| Crystal | Space group | System | experiment | Theory | Computed direct band gap [eV] |
|---|---|---|---|---|---|
| monoclinic HfZr3O8 | C2/m | at a pressure of 16 GPa | - | rSCAN | 4.371 |
| thortveitite-type magnesium pyroarsenate | - | [100] axis strained uniaxially by +1.6% | - | rVV10 | 3.184 |
| rhombohedral Cd2SeTe | R3m | +2% isotropic strain within the (0001) plane | - | PBE0@PBE | 1.580 |
| trigonal CaZnO2 | P3m1 | +2% equibiaxial strain in (0001), other strain components zero | - | PBE0@PBE | 4.533 |
| HfZr2TiO8 | Cmm2 | -4.5% biaxial strain in the (001) plane | - | HSE | 4.481 |
| W2SSe3 | - | isolated sheet, uniaxially strained in-plane by +3%, normal to a shortest lattice vector, remaining dimensions unchanged | - | r²SCAN | 1.508 |
| tetragonal LuCdAlC2 | P-4m2 | - | - | HSE06@PBE | 1.888 |
| vacancy-ordered double perovskite cesium hexachlorostannate | - | - | optical gap 4.39 eV (powder, UV-vis absorption edge) | PBE0@PBE | 4.723 |
| h-boron nitride | - | [11-20] axis strained uniaxially by +2% | BN (hexagonal (layered), P63/mmc): smallest direct gap 6.42 eV (film, 300 K, photocurrent excitation spectroscopy) | HSE06@PBE | 4.789 |
| monoclinic HfGeSiO6 | P2 | - | - | LDA | 4.457 |
| trigonal gallium tantalate (GaTaO4) | P3_121 | - | - | rSCAN | 5.396 |
| tetragonal cesium lead bromide (CsPbBr3) | I4/mcm | - | - | PBE0@PBE | 2.973 |
| monoclinic CSi2N4 | P2_1/m | +2% [010] uniaxial strain, lateral dimensions fixed | - | HSE06@PBE | 3.621 |
| trigonal SnSi5C6 | P3m1 | -2.4% isotropic strain within the (0001) plane | - | HSE06@PBE | 3.051 |
| rock salt strontium sulfide | Fm-3m | at a pressure of 3 GPa | SrS (NaCl type, Fm-3m) at ambient pressure: smallest direct gap 4.83 eV (single crystal, 2 K, direct gap at X point) | LDA | 2.660 |
| cubic beryllium carbide (Be2C) | Fm-3m | [111] axis strained uniaxially by -1.5% | - | GW (G₀W₀@PBEsol) | 5.173 |
| Cd3Zn3STe5 | Cm | -1% biaxial strain in the (001) plane | - | HSE06@PBE | 1.442 |
| orthorhombic CaTi2O5 | Pmmn | - | - | GGA-PBE | 3.045 |
| tetragonal WSO6 | P4mm | - | - | GGA-PBE | 1.437 |
| FeSi-type osmium monosilicide | P2_13 | - | band gap 0.34 eV (cubic) | GGA-PBEsol | 0.548 |
| rhombohedral Bi2Sb2S3Te3 | R3m | +3% equibiaxial strain in (001), other strain components zero | - | HSE | 0.590 |
| half-Heusler ScAuSn | F-43m | -1.5% uniaxial strain along [001] | - | r²SCAN | 1.444 |
| hexagonal Al2SeS | P-6m2 | in the Ga2SeS lattice | - | HSE06@PBE | 2.924 |
| trigonal selenium (Se) | P3_121 | +1.5% isotropic strain within the (0001) plane | unstrained Se (P3221): smallest direct gap 1.95 eV (at an unstated temperature) | HSE | 1.348 |